DFT results

PBE run on thortveitite-type In2Ge2O7 (C2/m), +0.8% uniaxial strain along [100] finished: length of lattice vector a = 6.810 Å, cell length b = 8.919 Å, c-axis length = 4.996 Å, ρ = 5.464 g cm⁻³, average nearest-neighbor distance ⟨dNN⟩ = 1.837 Å, shortest center-to-vertex distance in the In coordination polyhedron = 2.145 Å; vs experimental value: In2Ge2O7 (C2/m): a = 6.647, b = 8.773, c = 4.918 Å (300 K, X-ray diffraction, on the paper's own axes)
PBEsol run on ordered SrHf0.5Ti0.5O3 (No. 38), -2.4% biaxial strain parallel to (010) finished: length of lattice vector a = 7.730 Å, cell length b = 5.791 Å, c-axis length = 5.600 Å, ρ = 6.592 g cm⁻³, average nearest-neighbor distance ⟨dNN⟩ = 2.053 Å, shortest center-to-vertex distance in the Sr coordination polyhedron = 2.594 Å